TiCu4 (Pnma): calculated and measured properties

Formation energy
- calculated, PBEsol: -0.104 eV/atom
- calculated, r2SCAN: -0.091 eV/atom
- calculated, PET-MAD-S 1.6 (machine-learned potential): -0.09 eV/atom
- calculated, r2SCAN+rVV10: -0.096 eV/atom
- calculated, PET-OMAD-S (machine-learned potential): -0.097 eV/atom
- calculated, r2SCAN+D3(BJ): -0.099 eV/atom
- expt.: -27.65 kJ/mol, or -0.05731 eV/atom (formation enthalpy, calorimetry)

Melting point
- calculated, PET-MAD corrected by r2SCAN, by thermodynamic integration: 1229 K
- calculated, PET-MAD, by thermodynamic integration, by a universal potential: 1231 K
- expt.: 890 °C, or 1163 K (β, incongruent, peritectic)
- expt.: 870 °C, or 1143 K (β, incongruent, peritectic)
- expt.: 885 °C, or 1158 K (β, incongruent, peritectic)